Simulation summary

According to PET-OMAD-S (machine-learned potential), Cu₂ZnHfS₄ (I4̄) (-1% uniaxial strain along [110]) has an E_strain of 0.350 meV per atom and an axial stress under uniaxial loading (tensile positive) of -0.558 GPa. According to RPBE, a sheet of AuCl (on the lattice of AuBr) has an electron affinity χ of 3.21 eV. According to LAK, Ca2TiNbO6 (P4/mmm) has a density of states N(E) averaged over approximately EF ± 0.2 eV of 0.206 states/eV per atom. At the DFT (LDA) level, PVSe₂Te₂ (P2/m) shows a calculated E_gap of 0.00 eV. According to PW91, V₆PN₂ (P312) has a density of states N(E) averaged over approximately EF ± 0.2 eV of 0.722 states/eV per atom. At the rev-vdW-DF2 level, SnGe (F-43m) shows a G_VRH of 26.68 GPa, a Young's modulus (Voigt–Reuss–Hill average) of 66.32 GPa, a relative energy vs. the wurtzite polymorph of -17.31 meV per atom, a ν_VRH of 0.243, a Vickers hardness HV from an empirical formula of 4.028 GPa and a longitudinal acoustic velocity (polycrystalline average) of 3.872 km/s. According to DFT-PBEsol, BaSi (Cmcm) has a density of states N(E) averaged over approximately EF ± 0.2 eV of 0.344 states/eV per atom. According to DFT-PBEsol, Pt₃NiAl₄ (R3) (-2.4% biaxial strain in the (0001) plane) has a unit-cell parameter a of 6.643 Å, a c lattice constant of 8.519 Å, a crystal density of 11.51 g/cm³, a mean NN distance of 2.489 Å, a min. Pt–1NN distance of 2.480 Å and a largest Pt–ligand distance in the first coordination shell of 3.009 Å. According to DFT-PBEsol, TeMoO6 (P4mm) has a min. optical phonon freq. at Γ (imag. as negative) of -105.5 cm^-1. At the PBE+D3(BJ) level, LuGa2AlO6 (Cm) (-3% biaxial strain in the (001) plane) shows an average volume per atom of 11.2 Å3/atom. According to DFT-PBEsol, CO2 (Ima2) (+1% biaxial strain in the (010) plane) has an E_strain of 1.671 meV per atom and a mean in-plane stress σ∥ (positive = tensile) of 3.131 GPa. At the DFT-PBE level, WMoN2 (Pmm2) (-1% biaxial strain in the (010) plane) shows a density of states N(E) averaged over approximately EF ± 0.2 eV of 0.493 states/eV per atom, an average Fermi velocity of 5.791 10⁵ m/s, an E_strain of 4.072 meV per atom and a mean in-plane stress σ∥ (positive = tensile) of -6.596 GPa. At the AM05 level, tetragonal perovskite SrRuO₃ (I4/mcm) (-2.4% uniaxial strain along [100]) shows a density of states N(E) averaged over approximately EF ± 0.2 eV of 0.599 states/eV per atom, a spin polarization near the Fermi level of -14.49 % and a highest spin moment of any atom of 1.032 μ_B. In experiments on unstrained SrRuO3 (Pnma), the ordered moment is 1.4 μB (for Ru, neutron powder diffraction). At the DFT-PBEsol level, NaO (P4₂/mmc) shows an average volume per atom of 16.0 Å3/atom. Experimentally, NaO (P-62m) has a volume of 12.40 Å³/atom (diffraction). According to DFT-PBEsol, SrCuOS (Pmmm) (on the lattice of CaCuOS) has an average Fermi velocity of 5.327 10⁵ m/s. At the DFT-PBEsol level, TaCrP8 (C2) (-2% biaxial strain in the (001) plane) shows a unit-cell parameter a of 5.161 Å, a lattice parameter b of 10.79 Å, a c lattice constant of 5.837 Å, a crystal density of 5.236 g/cm³, a mean NN distance of 2.203 Å and a min. P–1NN distance of 2.144 Å. According to DFT (LDA), W₂Mo (Cmme) (+2.4% biaxial strain in the (001) plane) has a density of states N(E) averaged over approximately EF ± 0.2 eV of 0.515 states/eV per atom, an E_strain of 27.36 meV per atom and a mean in-plane stress σ∥ (positive = tensile) of 11.69 GPa. At the PET-OMat-S (machine-learned potential) level, Ru5Ni3Ag2 (Cmmm) shows a B0 of 203 GPa. At the DFT-PBE level, Co (Fm3̄m) shows a net magnetic moment μ of 1.66 μ_B/atom. In the lab, Co (Fm-3m) shows a saturation moment per atom of 1.7 μB (fcc, bulk phase value). According to DFT-r2SCAN, D022 TiAl3 (I4/mmm) has an average volume per atom of 15.6 Å3/atom. At the DFT-PBEsol level, InAl₇N₈ (Pm) shows a mean distance between the indium site and the 4 closest atoms of 2.108 Å. According to LDA (VWN), YRu₂P₂ (I4/mmm) (+2% uniaxial strain along [001]) has a density of states N(E) averaged over approximately EF ± 0.2 eV of 0.378 states/eV per atom. At the DFT-PBE level, ZrTi₃Co₄ (P4/mmm) shows an average volume per atom of 14.0 Å3/atom. According to DFT-PBE, wurtzite SiGe (P6₃mc) has an average volume per atom of 22.1 Å3/atom. At the optB88-vdW level, K2CuCl4 (P4/mmm) (on the lattice of K2PdCl4) shows a highest spin moment of any atom of 0.434 μ_B. According to PET-MAD-S 1.6 (machine-learned potential), cubic Sr₂ZnMoO₆ (-1% biaxial strain in the (110) plane) has an average volume per atom of 12.3 Å3/atom. Experimentally, unstrained Sr2ZnMoO6 (I4/m) has a volume of 12.46 Å³/atom (diffraction). At the MACE-MPA-0 (machine-learned potential) level, Sn₉Si₇ (Cmm2) (-0.8% biaxial strain in the (001) plane) shows an average volume per atom of 28.0 Å3/atom. At the optB86b-vdW level, SiC (R3̄m) (remark: doubtful: it includes the strain energy of another functional's geometry) shows a ΔHf of 0.47 eV atom⁻¹. Experiment gives SiC (3C, F-43m) a formation enthalpy of -62.7 kJ/mol (298 K). At the CHGNet 0.3.0 (machine-learned potential) level, Ga₂AlAs₃ (Imm2) (+0.8% biaxial strain in the (001) plane) shows a min. optical phonon freq. at Γ (imag. as negative) of 39.66 cm^-1. According to DFT-PBE, Sm₂Fe₃Ge (P6₃/mmc) has an average volume per atom of 17.3 Å3/atom. At the DFT-PBEsol level, α-quartz SiO2 (P3221) (at 4 GPa) shows an electron effective mass of 0.48 m_e. As measured, SiO2 (amorphous) has an electron mass of 0.5 m_e (film, tunnelling effective mass, thermally grown thin oxide, Fowler-Nordheim tunnelling). According to PET-OMAD-S (machine-learned potential), epsilon-FeSi (P213) has a G_VRH of 128.1 GPa, a Young's modulus (Voigt–Reuss–Hill average) of 320.1 GPa, an elastic stiffness c11 of 367.7 GPa, an elastic stiffness c12 of 136.1 GPa, an elastic stiffness c44 of 136.9 GPa and a ν_VRH of 0.250. In the lab, it shows a shear modulus of 116.5 GPa (ultrasonic interferometry with synchrotron X-rays), a Young's modulus of 312 GPa (polycrystal, 273 K, flexural resonance), a C11 of 316.7 GPa (single crystal, 300 K), a C12 of 112.9 GPa (single crystal, 292.8 K, ultrasonic pulse-echo) and a C44 of 139.2 GPa (single crystal, 6.5 K, ultrasonic pulse-echo).